First-principles data

When Ti2MoCu (P4/mmm) is calculated with r2SCAN+SOC, the calculated band gap is 0.00 eV.
When the (110) surface of CrNi5 (P4/mmm) (6.9 Å film) is calculated with TM (remark: doubtful), the work function is 4.88 eV.
Experiment gives undoped V2O5 (orthorhombic layered (Pmmn)) an optical gap of 2.3 eV (single crystal, 300 K, transmission EELS). When C_O (site 1 of 3) in B-vanadium pentoxide (10% C-doped) is calculated with DD-r2SCANH, the calculated width of the largest electronic gap close to EF is 1.301 eV, the calculated highest occupied to lowest unoccupied eigenvalue gap is 1.301 eV, the M_tot per cell is 2 Bohr magnetons and the largest local spin magnetic moment μ_spin is 0.920 Bohr magnetons.
We ran r2SCAN meta-GGA on Ti3Ni2Pt2Bi4 (C2) and found that its volume per atom is 21.3 Å³ per atom.
When a slab model of the (010) surface of SrCaGa2 (roughly 8 angstroms thick, using the ordered phase's crystallographic axes, outermost calcium atoms replaced by cadmium) is calculated with DFT (PBEsol), the nearest-neighbor distance averaged over all atoms is 2.833 Å, the thickness between the outermost atoms is 5.433 Å and the distance from a substituted site to the nearest host atom in the film is 2.930 Å.
When Ga substituting for Zn in Zn2Sn2PSb3 (C2) (1 in 8) is calculated with r2SCAN meta-GGA (remark: doubtful), the ΔE_sub is 0.41 eV.
We ran DD-RSH-CAM on Zn2GaNO2 (Cmc2_1) and found that its calculated width of the largest electronic gap close to EF is 3.602 eV and its calculated highest occupied to lowest unoccupied eigenvalue gap is 3.602 eV.
When Al substituting for Si (site 1 of 3) in Zr2Co3Si5 (C2/c) (1 in 20) is calculated with r2SCAN meta-GGA, the ΔE_sub is 0.49 eV.